First-principles data

| formula | symmetry | method | remark | calculated band gap [eV] | measured |
|---|---|---|---|---|---|
| CaVF6 | C2/m | hybrid DFT (HSE06) | - | 3.32 | - |
| AuGe3La4 | Pmm2 | DFT (r2SCAN) | - | 0.00 | - |
| Al2BaP2 | P2_1/c | hybrid DFT (HSE06) | - | 1.56 | - |
| Al2Ca2Cu15 | R-3m | DFT (r2SCAN) | - | 0.00 | - |
| Cs3Rb2NpS6 | C2/m | hybrid DFT (HSE06) | - | 1.88 | - |
| C11H9F3N4O2 | P-1 | hybrid DFT (HSE06) | - | 2.43 | - |
| O6SbSmSr2 | P2_1/c | hybrid DFT (HSE06) | 4f levels left out | 5.63 | - |
| Cs3NpSe6U2 | C2/m | hybrid DFT (HSE06) | - | 0.46 | - |
| NiPdZn5 | P4/mmm | DFT (r2SCAN) | - | 0.00 | - |
| Ac2N6PaPu | P2_1/c | hybrid DFT (HSE06) | - | 1.86 | - |
| CdF8O2V2 | P-1 | hybrid DFT (HSE06) | - | 5.26 | - |
| B12H12Pb | P31c | hybrid DFT (HSE06) | - | 4.91 | - |
| Ca4GaSb | Pnma | hybrid DFT (HSE06) | - | 0.29 | - |
| Cl8CsGaPu2 | P2/m | hybrid DFT (HSE06) | - | 3.12 | - |
| BaGe2Ru2Sr | P4mm | DFT (r2SCAN) | - | 0.00 | - |
| H2S | I4_1/acd | hybrid DFT (HSE06) | - | 4.44 | - |
| LaN3Ta | P2_1/c | DFT (r2SCAN) | - | 0.76 | - |
| FeW2 | I4/mcm | DFT (r2SCAN) | - | 0.00 | - |
| Co2NiPt | P4/mmm | hybrid DFT (HSE06) | - | 0.00 | - |
| TlNpTiO6 | P312 | hybrid DFT (HSE06) | - | 2.29 | - |
| C5H6N2NiO6 | P-1 | hybrid DFT (HSE06) | - | 4.60 | - |
| As2CoMn | Pmc2_1 | hybrid DFT (HSE06) | - | 0.00 | - |
| Cl5CoLa4 | C2/m | hybrid DFT (HSE06) | - | 0.49 | - |
| FeNi2Se4 | C2/m | DFT (r2SCAN) | - | 0.00 | band gap 0 eV (metallic, no gap) |